Calculations on delafossite CrCuO2 with vdW-DF-cx yield a spin magnetic moment μS on the chromium atom of 2.27 Bohr magnetons. In the lab, CrCuO2 (R-3m) shows an ordered moment of 2.8 μB (for Cr, give or take 0.2, the largest moment of an elliptical helix, at 5 K, by neutron diffraction, on a single crystal).

With revPBE, we obtain for Cr2HgS4 in Fd-3m a spin magnetic moment μS on the chromium atom of 2.76 Bohr magnetons. As measured, it has an ordered moment of 2.71 μB (for Cr, 4.2 K).

With MS2, we obtain for Cr2O4Si in Fddd a spin magnetic moment μS on the chromium atom of 2.73 Bohr magnetons.

Calculations on spinel Cr2MgO4 with r2SCAN+rVV10 yield a spin magnetic moment μS on the chromium atom of 2.40 Bohr magnetons. As measured, it has an ordered moment of 2.63 μB (for Cr, 4.2 K).

Calculations on spinel CdCr2S4 in Fd-3m with HSE06 yield a spin magnetic moment μS on the chromium atom of 2.87 Bohr magnetons. Experimentally, it has an ordered moment of 3 μB (normal cubic spinel, single crystal, for Cr, 2 K, SQUID magnetometry).

Calculations on CrSi in P213 with PBE+D3 yield a spin magnetic moment μS on the chromium atom of 0.00 Bohr magnetons.

Calculations on CrBr3 in R-3 with HSE06 yield a spin magnetic moment μS on the chromium atom of 2.92 Bohr magnetons. Experiment gives CrBr3 (R-3) an ordered moment of 2.74 μB (rhombohedral layered, for Cr, 6 K, neutron powder diffraction).

With LAK, we obtain for ZnCr2Se4 in Fd-3m a spin magnetic moment μS on the chromium atom of 2.96 Bohr magnetons. Experimentally, it has an ordered moment of 3 μB (for Cr, 4.2 K).

With revPBE, we obtain for CrGe2LiO6 pyroxene a spin magnetic moment μS on the chromium atom of 2.36 Bohr magnetons. In the lab, it shows an ordered moment of 2.33 μB (monoclinic pyroxene, low-temperature, powder, for Cr, neutron diffraction).

Calculations on monoclinic CrS with BLYP yield a spin magnetic moment μS on the chromium atom of 3.19 Bohr magnetons. Experiment gives it an ordered moment of 3.4 μB (monoclinic, for Cr, neutron diffraction).

Calculations on Cr5Si3 in I4/mcm with MS2 yield a spin magnetic moment μS on the chromium atom of 1.95 Bohr magnetons and a spin magnetic moment μS on the silicon atom of 0.02 Bohr magnetons.

Calculations on Cr3Si in Pm-3n with HSE06 yield a spin magnetic moment μS on the chromium atom of 3.28 Bohr magnetons.